[PET-MAD, Reuss's bound at 300 K, on a structure that the potential relaxed and DFT didn't] Ti2SnC MAX phase (space group P63/mmc): B0 = 113 GPa [experiment: bulk modulus = 152 GPa (211 MAX phase, hexagonal, powder, 300 K, high-pressure synchrotron XRD in DAC)]
[AFQMC, under hydrostatic pressure] olivine-type beryllium aluminate, using the r²SCAN-relaxed structure (remark: in a supercell of 28 atoms, carried to the infinite crystal by the RPA): B0 = 230 GPa [experiment: bulk modulus = 242 GPa]